First-principles data

[r2SCAN] Mg4Sn3 (Immm), at 0.5 GPa: crystal density = 4.666 g cm⁻³, ⟨dNN⟩ = 3.116 angstrom, volumetric change = -0.992 %
[r2SCAN] La2 Pb1 Ru2 Si1 (P4mm): crystal density = 8.318 g cm⁻³, ⟨dNN⟩ = 2.727 angstrom, lattice constant a = 4.454 angstrom, unit-cell edge length c = 7.196 angstrom, average Pb-site bond length (4 nearest neighbors) = 2.763 angstrom
[r2SCAN] Nb1 Ti1 Zn4 (F-43m), -1.5% biaxial strain in the (001) plane: crystal density = 7.713 g cm⁻³, ⟨dNN⟩ = 2.602 angstrom, shortest Nb–neighbor distance in the first coordination shell = 2.896 angstrom, longest Nb–X distance (X = first-shell neighbor) = 3.042 angstrom, strain perpendicular to the (001) plane = 1.095 %
[r²SCAN+rVV10] Hf1 Mn1 Se4 (C2/m): crystal density = 6.531 g cm⁻³, ⟨dNN⟩ = 2.548 angstrom, lattice constant a = 13.61 angstrom, b lattice parameter = 3.666 angstrom, unit-cell edge length c = 6.262 angstrom, β (conventional cell) = 116.6 degrees
[PBEsol] C2 Sn3 (I-4m2): crystal density = 6.944 g cm⁻³, ⟨dNN⟩ = 2.209 angstrom, lattice constant a = 3.042 angstrom, unit-cell edge length c = 39.30 angstrom, average distance from the Sn site to its first coordination shell = 2.609 angstrom
[r2SCAN] Cd2HgMg2S4Se (C2), C2 order with 56% unlike pairs: crystal density = 5.598 g cm⁻³, ⟨dNN⟩ = 2.623 angstrom, lattice constant a = 6.642 angstrom, b lattice parameter = 19.40 angstrom, unit-cell edge length c = 6.615 angstrom, β (conventional cell) = 108.5 degrees
[r2SCAN] Al1 Hf5 In4 (P4/mmm): crystal density = 11.02 g cm⁻³, ⟨dNN⟩ = 3.032 angstrom, lattice constant a = 3.074 angstrom, unit-cell edge length c = 22.00 angstrom, average distance from the In site to its first coordination shell = 3.221 angstrom
[PBEsol] Ga1 Mn1 Pd2 (Fm-3m): crystal density = 9.855 g cm⁻³, ⟨dNN⟩ = 2.643 angstrom, lattice constant a = 6.104 angstrom, average Pd-site bond length (8 nearest neighbors) = 2.643 angstrom [expt.: a = 6.164 Å (130 K, powder X-ray diffraction)]
[r2SCAN] Ge2 Hf2 P1 Ti1 Zr3 (Ama2): crystal density = 8.470 g cm⁻³, ⟨dNN⟩ = 2.701 angstrom, lattice constant a = 7.507 angstrom, b lattice parameter = 12.42 angstrom, unit-cell edge length c = 7.190 angstrom
[r2SCAN] Nb1 S1 (P4/nmm): crystal density = 6.513 g cm⁻³, ⟨dNN⟩ = 2.524 angstrom, lattice constant a = 3.389 angstrom, unit-cell edge length c = 5.548 angstrom, average S-site bond length (4 nearest neighbors) = 2.524 angstrom
[PBEsol] CdMg5S5Se (P3m1): crystal density = 2.789 g cm⁻³, ⟨dNN⟩ = 2.463 angstrom, lattice constant a = 4.074 angstrom, unit-cell edge length c = 19.60 angstrom, average Mg-site bond length (4 nearest neighbors) = 2.474 angstrom
[r2SCAN] Bi4 Ca1 Cs4 Mg2 Sr1 (Ama2): crystal density = 4.931 g cm⁻³, ⟨dNN⟩ = 3.383 angstrom, lattice constant a = 10.71 angstrom, b lattice parameter = 10.77 angstrom, unit-cell edge length c = 18.02 angstrom
[r2SCAN] C1 Sn1 Ta1 Zr1 (P3m1), P3m1 order with 17% unlike pairs: crystal density = 9.967 g cm⁻³, ⟨dNN⟩ = 2.435 angstrom, lattice constant a = 3.303 angstrom, unit-cell edge length c = 28.42 angstrom
[r2SCAN] Ni4 Sc1 Zn1 (F-43m), +0.75% biaxial strain in the (001) plane: crystal density = 7.611 g cm⁻³, ⟨dNN⟩ = 2.483 angstrom, shortest Zn–neighbor distance in the first coordination shell = 2.755 angstrom, longest Zn–X distance (X = first-shell neighbor) = 2.903 angstrom, strain perpendicular to the (001) plane = -0.740 %
[PBEsol] Si2 Ti1 (Cmmm): crystal density = 4.018 g cm⁻³, ⟨dNN⟩ = 2.475 angstrom, lattice constant a = 3.527 angstrom, b lattice parameter = 13.99 angstrom, unit-cell edge length c = 3.485 angstrom, average Si-site bond length (12 nearest neighbors) = 2.797 angstrom [expt.: Si2 Ti1 (orthorhombic, pseudo-tetragonal): density 3.85 g/cm³ (X-ray density)]
[r²SCAN+D3(BJ)] C4H8N2Se4 (C2/m): crystal density = 2.395 g cm⁻³, ⟨dNN⟩ = 1.274 angstrom, lattice constant a = 10.42 angstrom, b lattice parameter = 12.87 angstrom, unit-cell edge length c = 4.228 angstrom, β (conventional cell) = 102.0 degrees